Simulation summary

The (0001) facet of 4H-Ge [P63/mmc] (H-capped slab of thickness 20.0 Å) was studied in HSEsol, where its electron affinity equals 4.13 eV.
Within DFT-r2SCAN, a sheet of GeSb2Te4 (remark: doubtful) is found to have an E_vac − E_VBM of 5.23 eV.
Ge3SnSi2N8 [C2] was studied in DFT-r2SCAN (remark: doubtful), where its mh* (harmonic average over directions) equals 1.401 mₑ.
Within DFT-PBE, a substitutional Ge impurity at the Sb site (Ge_Sb) in AlInSb2 [P-4m2] (1 out of 16) is found to have a cell length a of 4.494 Å, a unit-cell edge length c of 6.465 Å, a ⟨d⟩ from the doped site to its 4 NNs of 2.590 Å and a relative variation of the volume per atom of -1.381 %.
Within MACE-MPA-0 (machine-learned potential), Li8SeS3 [Pm-3m] is found to have a V/N of 16.3 Å³ per atom.
Within rev-vdW-DF2, a nanosheet of H5As3O10 [P-1] (layer number N = 1) is found to have a thickness between the outermost atoms of 5.877 Å, a cell length a of 4.657 Å and a cell length b of 7.226 Å.
Sn2SiGe3 [Cm] was studied in GFN1-xTB (tight binding), where its longitudinal wave velocity of the polycrystalline aggregate equals 4.459 km/s, its polycrystalline transverse sound velocity equals 2.235 km/s and its θD from the mean sound velocity equals 250.8 K.
Al2B2P3N [P-6m2] was studied in rVV10, where its V/N equals 18.9 Å³ per atom.
Within DFT-PBEsol, the (110) surface of Cd2SSe [P4/mmm] (5.5 Å film) is found to have an E_vac − E_VBM of 5.29 eV.
A neutral Se antisite on the S site (Se_S) in Al4Te2SeS [P3m1] (vs. pure elements, 32 atoms/cell) was studied in DFT (LDA), where its formation energy equals 0.32 eV.
Within DFT-PBE, As substituting for Se in a sheet of FeSe (12.5% As) (remark: doubtful) is found to have a thickness between the outermost atoms of 2.834 Å, a ⟨d⟩ from the doped site to its 4 NNs of 2.324 Å and a per-atom area change ΔA/A0 of -0.791 %.
orthorhombic MgSiN2 [Pna21] was studied in HSE06@PBE, where its calculated lowest direct band-gap energy E_dir equals 5.937 eV. In experiments on MgSiN2 (Pna21), the smallest direct gap is 6.35 eV (film, optical transmittance).
The (1 0 0) facet of orthorhombic SnSrO3 [Pnma] (11.6 Å thick) was studied in rigid-ion Morse (force field) (remark: doubtful), where its surface energy per unit area equals 1.71 J/m^2.
Within PET-OMat-S (machine-learned potential), the (1 1 1) facet of L12 FeNi3 (8.2 Å thick) is found to have a surface energy per unit area of 2.09 J/m^2.
The (11-20) facet of C2Si [P3m1] (4.4 Å thick) was studied in HSE03, where its E_vac − E_VBM equals 5.20 eV.
Within DFT-PBEsol, monoclinic ZrO2 (remark: doubtful: it includes the strain energy of another functional's geometry) is found to have an E_form of -3.56 eV/atom. As measured, it has a formation enthalpy of -1101 kJ/mol (monoclinic).
A nanosheet of MoSeTe [P-3m1] (2 ML) was studied in DFT (LDA), where its conduction-band effective mass equals 0.60 mₑ.
Within RPBE, a neutral vacant Ga site (Va_Ga) (site 2 of 2) in Ga2InSc3N6 [Cm] (vs. pure elements, 24 atoms/cell) (remark: doubtful: it includes the strain energy of another functional's geometry) is found to have a formation energy of 5.36 eV.
TlLaMg [P-62m] was studied in DFT-PBE, where its elastic tensor component C33 equals 81.91 GPa and its elastic tensor component C44 equals 41.81 GPa.
Within HSEsol, a neutral vacant Ba site (Va_Ba) in SrBaPI [R3m] (simulation box of 28 atoms) is found to have a calculated width of the largest electronic gap close to EF of 1.274 eV, a calculated energy gap between occupied and unoccupied states of 0.708 eV, a cell spin magnetic moment of 2 μB and a maximum site-projected spin moment of 0.228 μB.
The (001) surface of rock-salt BaS [Fm-3m] (9.6 Å film) was studied in DFT-PBE, where its surface energy per unit area equals 0.31 J/m^2.
Within PBE0@PBE, clinopyroxene MgGeO3 is found to have a calculated width of the largest electronic gap close to EF of 5.071 eV and a calculated energy gap between occupied and unoccupied states of 5.071 eV. When MgGeO3 (Pbca) is measured, the optical gap is 5.68 eV (polycrystal, 295 K, diffuse reflectance).
A neutral Be antisite on the Hf site (Be_Hf) in HfBe5 [P6/mmm] (simulation box of 54 atoms) was studied in DFT-PBE, where its mean radial shift ⟨Δr⟩ of the defect's first neighbours (negative if inward) equals -0.038 Å and its largest displacement of a host atom equals 0.237 Å.
Within DFT-PBE, the (11-20) surface of CdHgSSe [R3m] (6.3 Å film) is found to have an electron affinity of 4.05 eV.
Within DFT-PBE, a substitutional P impurity at the As site (P_As) in cubic GaAs (1 out of 16) is found to have a cell length a of 5.731 Å, a ⟨d⟩ from the doped site to its 4 NNs of 2.412 Å and a relative variation of the volume per atom of -0.816 %.
Within DFT-PBEsol, N substituting for O (site 3 of 5) in Sc2GeSiO7 [Cm] (4.76% N) is found to have a cell spin magnetic moment of 1 μB and a maximum site-projected spin moment of 0.495 μB.
The (11-20) surface of TaSiC2 [R3m] (8.0 Å film) was studied in DFT-r2SCAN, where its D(E) averaged from about 0.2 eV below to about 0.2 eV above EF equals 0.221 states/eV per atom.
Within PBE+D3(BJ), Pt3Te2Se4 [C2/m] is found to have a D(E) averaged from about 0.4 eV below to about 0.4 eV above EF of 0.322 states/eV per atom.
Within PET-OMat-S (machine-learned potential), MnP-type PtGe is found to have a V/N of 16.8 Å³ per atom. In the lab, PtGe (Pnma) shows a volume of 16.14 Å³/atom (diffraction).
Within r2SCAN+rVV10, W3ReS8 [Pmm2] is found to have a D(E) averaged from about 0.4 eV below to about 0.4 eV above EF of 0.214 states/eV per atom.
Within DFT-PBEsol, a substitutional O impurity at the N site (O_N) (next to 6 Nb) in Nb3TaN4 [Cm] (1 out of 12) is found to have a D(E) averaged from about 0.4 eV below to about 0.4 eV above EF of 0.130 states/eV per atom.
The (0001) facet of MoW4 [R-3m] (4.6 Å thick) was studied in PW91 (remark: doubtful), where its D(E) averaged from about 0.2 eV below to about 0.2 eV above EF equals 0.714 states/eV per atom.